compound; space group; case; observed; method; remark; result
Pt7Ge; Fm-3m; (331) surface; -; PBEsol; -; surface energy 1.83 J/m2
luzonite-type In3GaAs4; P-43m; interstitial C; -; r2SCAN+rVV10; -; "binding energy of one added C atom -4.70 eV; volume that one added C atom takes up 22.8 Å³; change of the cell's net moment with one C atom added 1.93 μB"
CuMg16Sr7P16; No. 8; -; -; r2SCANh; -; calculated band gap 0.00 eV
GaFe6; No. 166; neutral iron monovacancy, under iron-rich conditions; -; r2SCAN; -; defect formation energy 1.28 eV
PtTa2Se7; No. 12; -; -; r2SCAN+D4; -; net moment 0.00 μB/atom
ZrGe2O6; No. 162; -; -; r2SCAN; -; "elongation of the equilibrium shape 1; flatness of the equilibrium shape 1.09; share of the equilibrium shape on its main form of face 68 %; mean surface energy of the equilibrium shape 1.30 J/m²; formation energy of a 5 nm particle -2.330 eV per atom; sphericity of the equilibrium shape 0.94"
SrEr2O4; Pnma; -; -; r2SCAN+rVV10; 4f levels left out; calculated band gap 4.30 eV
Ba2LiNa6; No. 12; (13-1) facet; -; r2SCAN+rVV10; -; surface energy 0.32 J/m2
Zr2Se; No. 194; -; -; r2SCAN+rVV10; -; "shear modulus 58 GPa; Young's modulus 150 GPa"
Nb5B6; No. 65; -; -; r2SCAN; -; net moment 0.00 μB/atom
Ga2PdZr; No. 62; interstitial hydrogen; -; r2SCAN; -; "binding energy of one added H atom -0.50 eV; volume that one added H atom takes up 4.6 Å³; change of the cell's net moment with one H atom added 0.00 μB"
Mg16Sn8Ge8BiP31; No. 1; (01-2) facet; -; r2SCAN; may be polar; surface energy 0.86 J/m2
Gd2Zr2O7 (gadolinium zirconate); No. 227; -; -; r2SCAN+rVV10; -; "density-of-states mass of the electrons 0.78 mₑ; density-of-states mass of the holes 1.78 mₑ; electrons' least distance to the next band, among the states near their edge 0.99 eV; electron mass in the lightest direction 0.81 mₑ; electron mass in the heaviest direction 0.81 mₑ; distance from the electrons' edge to the other spin's 0.00 eV"
Ag2CdSnTe4; I-42m; -; -; r2SCAN+rVV10; -; "density 5.97 g/cm³; energy above competing phases 26 meV/atom; cohesive energy 2.87 eV/atom"
TcSi; No. 198; -; density = 7.848 g/cm³ (X-ray); r2SCAN; -; "density 7.84 g/cm³; energy above competing phases -17 meV/atom; cohesive energy 5.99 eV/atom; states at Fermi level 0.68 per eV per atom"
La2Sn2O7; P21/m; -; La2Sn2O7 (Fd-3m): bulk modulus = 190 GPa (polycrystal, ultrasonic resonance); r2SCAN+rVV10; -; bulk modulus 61 GPa
Hf3Mg; No. 221; -; -; r2SCAN; -; "shear modulus 53 GPa; Young's modulus 133 GPa"
ThMo2Ge2C; P4/mbm; (001) surface; -; r2SCAN+rVV10; -; work function 3.07 eV
TiSc3Mg2S8; No. 166; -; -; r2SCAN; -; volume 21.2 Å³/atom
CuKTe; No. 194; -; -; r2SCAN+rVV10; -; bulk modulus 35 GPa
ZrCoSi; Imm2; -; -; r2SCAN; -; "density 6.58 g/cm³; energy above competing phases 124 meV/atom; cohesive energy 5.72 eV/atom; states at Fermi level 0.70 per eV per atom"
AlLa3O6; No. 36; -; -; r2SCAN, from the elastic constants; -; "longitudinal sound speed of a polycrystal 5.75 km/s; shear sound speed of a polycrystal 2.92 km/s; Debye temperature from the elastic constants 389 K"
Bi7Ru16SbO48; P-31m; -; -; r2SCAN; -; "largest atomic moment 1.31 μB; magnetisation 0.00 T; lead of parallel spins over the best other order -49 meV per magnetic atom"
Co13Mn4Pr2; No. 160; NM calculation; -; r2SCAN; 4f levels left out; calculated band gap 0.00 eV
CaTiSiO5 (calcium titanosilicate); No. 15; -; density = 3.5 g/cm³ (titanite); r2SCAN; -; "density 3.54 g/cm³; energy above competing phases -28 meV/atom; cohesive energy 6.53 eV/atom"
Ba24Bi15O64As; No. 160; -; -; r2SCAN; -; volume 18.4 Å³/atom
GaBi23Ge2O40; No. 1; -; -; r2SCANh; -; "calculated least direct gap 3.69 eV; calculated band gap with spin-orbit coupling 3.38 eV; density 8.89 g/cm³; energy above competing phases 15 meV/atom"
C15 Ir2Lu; -; -; -; r2SCAN; -; mean energy of a set of vacancies 1.88 eV
TcSn7Ga16O32; No. 8; (11-1) facet; -; r2SCAN; may be polar; surface energy 1.03 J/m2
Rh8NaK7Rb16Cl48; No. 164; -; -; HSEsol; -; calculated band gap 3.60 eV
GaCo2Zr2; No. 127; -; -; r2SCAN; -; bulk modulus 131 GPa
YIrCu; Imma; (110) surface; -; r2SCAN+rVV10; -; work function 3.49 eV